tetragonal CaZnO<sub>2</sub> (#115), (001) in-plane biaxial strain of +0.75% / PBEsol / energy relative to the unstrained cell 0.710 meV/atom / mean in-plane stress, positive in tension 1.258 GPa
rhombohedral Ca<sub>3</sub>LaTa<sub>3</sub>O<sub>12</sub> (#160) / PBEsol / hole mass (harmonic mean over directions) 1.347 m_e
orthorhombic CaMgCuO<sub>3</sub> (#44), external pressure of 8 GPa / PBEsol / density of states within about 0.2 eV of the Fermi level 0.115 states/eV per atom
tetragonal CoAgAl<sub>2</sub> (#123), NSP calculation / PBEsol / volume 14 Å³ per atom
orthorhombic La<sub>2</sub>Ti<sub>2</sub>O<sub>7</sub> (#36) / SevenNet-l3i5 (machine-learned potential) / volume 13 Å³ per atom [measured: La2Ti2O7 (P21): volume 12.65 Å³/atom (diffraction)]
trigonal Si<sub>2</sub>CGe (#156), (11-20) in-plane biaxial strain of +1.6%, no out-of-plane cell relaxation / GFN1-xTB (tight binding) / density of states within about 0.2 eV of the Fermi level 0.068 states/eV per atom / energy relative to the unstrained cell 7.331 meV/atom / mean in-plane stress, positive in tension 4.277 GPa
monoclinic In<sub>5</sub>GaAs<sub>6</sub> (#8), (001) in-plane biaxial strain of +1.2% / HSE06 (remark: doubtful: the step to a band edge, which was taken from another method's bands, may not hold here) / calculated smallest direct gap 0.224 eV
hexagonal Ru<sub>9</sub>Rh (#187), (0001) in-plane biaxial strain of -1% / PBEsol / density of states within about 0.2 eV of the Fermi level 0.808 states/eV per atom / energy relative to the unstrained cell 6.258 meV/atom / mean in-plane stress, positive in tension -7.621 GPa
orthorhombic TaMoCo<sub>4</sub>Ni<sub>2</sub> (#38), (010) in-plane biaxial strain of +1.6% / LDA / lattice constant a 4.114 Å / lattice constant b 5.033 Å / lattice constant c 8.771 Å / density 11.52 g/cm³ / mean distance to the nearest neighbour 2.440 Å / shortest distance from Ni to its first shell of neighbours 2.420 Å
cubic HfSiO<sub>4</sub> (#216), (001) in-plane biaxial strain of +1% / HSE06@PBE / calculated band gap 6.3 eV [measured: unstrained HfSiO4 (amorphous): band gap 6.0 eV]
trigonal InAl<sub>2</sub>Sb<sub>3</sub> (#156), external pressure of 4.5 GPa / MACE-MPA-0+D3(BJ) (machine-learned potential) / volume 29 Å³ per atom
hexagonal Ti<sub>6</sub>AlSiC<sub>4</sub> (#187) / r2SCAN / volume 12 Å³ per atom
NbWMo<sub>2</sub>S<sub>5</sub>Se<sub>3</sub>, free-standing 2D crystal / vdW-DF-cx (remark: doubtful) / work function 5.7 eV
tetragonal NaGa<sub>4</sub> (#139), (001) in-plane biaxial strain of -3.6% / MACE-MPA-0 (machine-learned potential) (remark: without LO-TO splitting) / top optical phonon 222 cm⁻¹
orthorhombic LiGaSiO<sub>4</sub> (#24), external pressure of 3 GPa / PBEsol (remark: doubtful) / hole mass (harmonic mean over directions) 6.125 m_e
Hf2TiVO8 (P2/m) / PBE / volume 12 Å³ per atom